Simulation summary

DFT-r2SCAN run on Ag4Ca3I10 in P-1 finished: shear modulus μ = 4 GPa, elastic modulus (E) = 10 GPa
DFT-r2SCAN run on fluorite-type ScH2 in Fm-3m finished: formation energy = -0.75 eV/atom [observed: formation enthalpy = -201 kJ/mol]
DFT-r2SCAN run on Ag2Zn2ThSiO12As2 in I41/acd finished: shear modulus μ = 47 GPa, elastic modulus (E) = 125 GPa
DFT-HSE06 run on MgGeTeO6 in P42nm finished: cell volume per atom = 10.2 A^3/atom
r2SCAN+rVV10, an upper bound run on InCu2SbS4 in Cm finished: ferroelectric double-well depth = 1.0 meV per atom, polarization switching barrier = 62.2 meV per atom
DFT-r2SCAN run on Rb2BaFeCrO8 in R3m finished: ⁵⁷Fe quadrupole splitting = 0.07 mm/s
r2SCAN+rVV10 run on ThNd8 in I4/mmm finished: theoretical density = 7.42 g/cm³, E_hull (compound itself excluded from the hull) = 27 meV per atom, total DOS at the Fermi energy = 1.37 per eV per atom
Boltzmann equation in PET-MAD, on a structure that the potential relaxed and DFT didn't run on SrBaTe2 in P4/mmm, temperature: 300 finished: coherence fraction κC/κL at room temperature (MLIP, BTE) = 5.19 %, τ_4ph⁻¹/τ_tot⁻¹ for heat-carrying phonons at room temperature (machine-learned potential, Boltzmann equation) = 15.2 %, phonon mean free path at which the normalized cumulative κL reaches 0.5 (BTE with an MLFF, T = 300 K) = 27.7 nm, phonon thermal conductivity along a at room temperature from the BTE with MLIP force constants = 6.17 W m-1 K-1, MLIP-BTE κl ∥ b at room temperature = 6.17 W m-1 K-1, lattice thermal conductivity κL in the c direction at room temperature from the phonon BTE with a machine learning interatomic potential = 3.96 W m-1 K-1
DFT-r2SCAN run on GaNiHf in P-62m finished: formation energy = -0.67 eV/atom
a photodiode's simulation (drift-diffusion, with HSE06's gap and AMSET on r2SCAN's bands) run on Cd4SeS3 in I-42m finished: bandwidth (BW) as a photodiode = 35.43 GHz, bandwidth × quantum efficiency = 35.07 GHz, saturation photocurrent density = 6012.6 A/cm², QE (λ = 405 nm) = 99 %
DFT-r2SCAN run on WAgO3(210) slab in Pm-3m finished: surface formation energy = 1.01 J/m^2
r2SCAN+U run on K2Mn3Fe2O10 in C2/m finished: formation energy = -1.89 eV/atom
Boltzmann equation in PET-OMat, on a structure that the potential relaxed and DFT didn't run on Mo3Mn2O8 in P63mc, temperature: 300 finished: coherence fraction κC/κL at room temperature (MLIP, BTE) = 5.71 %, τ_4ph⁻¹/τ_tot⁻¹ for heat-carrying phonons at room temperature (machine-learned potential, Boltzmann equation) = 4.8 %, phonon mean free path at which the normalized cumulative κL reaches 0.5 (BTE with an MLFF, T = 300 K) = 40.3 nm, phonon thermal conductivity along a at room temperature from the BTE with MLIP force constants = 7.63 W m-1 K-1, MLIP-BTE κl ∥ b at room temperature = 7.63 W m-1 K-1, lattice thermal conductivity κL in the c direction at room temperature from the phonon BTE with a machine learning interatomic potential = 3.74 W m-1 K-1
r2SCAN+U run on Ba3Cr2MoO9 in P63/mmc finished: computed VBM–CBM gap = 1.55 eV
r2SCAN+rVV10, from the optical spectrum run on Al5Zr6C9 in P63/mmc finished: plasma frequency of the Drude term = 3.11 eV
DFT-r2SCAN run on Ru2Ba3O10 in P3 finished: bulk modulus B0 = 37 GPa
DFT-HSE06 run on AlCuAs4 in P41 finished: computed direct band gap = 1.35 eV
Boltzmann equation in PET-MAD, on a structure that the potential relaxed and DFT didn't run on CdInGaSnP4 in P222, temperature: 300 finished: coherence fraction κC/κL at room temperature (MLIP, BTE) = 0.17 %, τ_4ph⁻¹/τ_tot⁻¹ for heat-carrying phonons at room temperature (machine-learned potential, Boltzmann equation) = 20.1 %, phonon mean free path at which the normalized cumulative κL reaches 0.5 (BTE with an MLFF, T = 300 K) = 241.7 nm, phonon thermal conductivity along a at room temperature from the BTE with MLIP force constants = 23.97 W m-1 K-1, MLIP-BTE κl ∥ b at room temperature = 24.11 W m-1 K-1, lattice thermal conductivity κL in the c direction at room temperature from the phonon BTE with a machine learning interatomic potential = 24.55 W m-1 K-1
r2SCANh run on VCu2CsTe4 in Ama2 finished: computed VBM–CBM gap = 1.31 eV
DFT-r2SCAN run on thiospinel Hf2CuS4 finished: theoretical density = 6.63 g/cm³, E_coh per atom = 5.58 eV/atom, total DOS at the Fermi energy = 0.353 per eV per atom
Meep, on r2SCAN with the gap of HSE06 run on Pt2Sc2GeTe in I-42d finished: WGP extinction ratio at 365 nm = 39.6 dB, transmittance of the wire-grid polariser at a wavelength of 365 nm = 63 %
r2SCAN+rVV10 run on TlGe2Te3 in P-31m finished: theoretical density = 6.11 g/cm³, E_hull (compound itself excluded from the hull) = 45 meV per atom, E_coh per atom = 3.11 eV/atom, total DOS at the Fermi energy = 0.04 per eV per atom
r2SCAN+rVV10 run on MgBe3Te4 in P-4m2 finished: formation energy = -0.56 eV/atom
DFT-r2SCAN run on Ga2Zn4MoNb in P4/mmm finished: formation energy = -0.18 eV/atom